compound; space group; case; experiment; functional; remark; calculated band gap [eV]
ZnSb₂O₆ (zinc antimonate); No. 136; at the r2SCAN geometry; band gap 3.38 eV (tri-rutile, single crystal, optical absorption); LC-ωPBE; -; 8.2
ilmenite nickel titanate; -; -; -; DFT (LDA); -; 0.8
ZrGeTe₄; No. 36; geometry: r2SCAN-rVV10; band gap 0.5 eV (photoresponse onset); DD-r2SCANH; without spin–orbit coupling, which may invert its bands; 0.8
CsErZnTe3; Cmcm; on the r2SCAN+rVV10 structure; band gap 2.12 eV (approximate value); DD-r2SCANH; 4f levels left out; 2.5
In₄Se₃ (tetraindium triselenide); No. 58; -; band gap 0.65 eV (approximate); PBE0; -; 1.4
Li₂Mo₂O₅(SeO₃)₂; No. 31; -; -; PBE0; -; 4.5
LiLuF4; I41/a; -; band gap 10.4 eV (scheelite, single crystal); r2SCAN0; -; 11.4
chalcopyrite copper aluminum diselenide; -; at the r2SCAN geometry; band gap 2.65 eV; B3LYP; -; 2.6
crednerite (CuMnO₂); -; -; -; HSE06+D3; -; 2.2
LuCd4O(BO3)3; Cm; -; -; r2SCAN0; -; 4.9
spinel cadmium chromium selenide; -; -; band gap 1.3 eV (spinel, 298 K, approximate); optB88-vdW; -; 0.4
alpha-aluminum hydride; -; -; optical gap 3.72 eV (powder, UV-vis diffuse reflectance absorption edge); DFT-PBEsol; -; 2.4
CuV2S4; Fd-3m; -; band gap 0 eV (spinel, a metal, no gap); AM05; -; 0.0
Ag₇PbP₃S₁₂; No. 14; at the r2SCAN geometry; Ag7PbP3S12 (monoclinic): band gap 2.09 eV; DFT-HSE06; it relaxed far from the starting structure; 2.7
Ca₂Mg₅Si₈O₂₂(OH)₂; No. 12; -; -; PBE0; -; 7.6
orthorhombic silicon phosphide; No. 36; geometry: r2SCAN-rVV10; band gap 1.71 eV; an optimally tuned hybrid; -; 2.0
chalcostibite copper antimony disulfide; -; -; optical gap 1.4 eV (taken as an indirect edge, at an unstated temperature, by diffuse reflectance, on a powder); optB86b-vdW; -; 0.7
BaSnS₂; No. 14; geometry: r2SCAN-rVV10; band gap 2.4 eV (monoclinic); an optimally tuned hybrid with spin-orbit coupling; -; 2.7
Pb5S2I6; C2/m; -; band gap 1.73 eV (diffuse reflectance); BLYP; it relaxed far from the starting structure; 1.9
Bi₄GeTe₇; No. 164; -; band gap 0.21 eV (powder, temperature dependence of resistivity in the intrinsic region); r2SCAN0; -; 1.9
Cs2CdGe3Se8; P212121; on the r2SCAN+rVV10 structure; band gap 2.49 eV (orthorhombic); HSE06 with spin-orbit coupling; -; 2.3
NiO; Fm-3m; on the r2SCAN+U structure; band gap 4.0 eV (NaCl type); r2SCAN0; -; 5.8
witherite (barium carbonate); No. 62; -; -; LAK; -; 4.9
CoSb3; Im-3; -; band gap 0.03 eV (skutterudite, ultraviolet photoemission spectroscopy); r2SCAN0; -; 1.4
orthorhombic bismuth tantalate; -; at the r2SCAN geometry; BiTaO4 (phase not stated): band gap 2.6 eV; r2SCAN with spin-orbit coupling; -; 3.3
fluorite thorium dioxide; -; -; band gap 5.5 eV (approximate); DFT-PBEsol; -; 4.4
CsCl-type thallium chloride; -; -; band gap 3.2 eV (cubic); PBE0; -; 3.6
skutterudite cobalt triarsenide; -; at the r2SCAN geometry; band gap 0.18 eV (polycrystal, approximate, thermal activation, hot-pressed, Hall coefficient vs temperature); HSE06 with spin-orbit coupling; -; 0.6
monoclinic Li2ZrO3; C2/c; -; smallest direct gap 5.5 eV (powder, UV-vis diffuse reflectance); DFT-HSE06; -; 5.6
UO (uranium monoxide); No. 225; -; -; DFT-HSE06; -; 0.0
bismuthinite (bismuth sulfide); -; -; band gap 1.25 eV (orthorhombic); vdW-DF3-opt2; -; 1.2
BaHgSe₂; No. 26; -; band gap 1.56 eV (optical diffuse reflectance spectroscopy); B3LYP; -; 1.9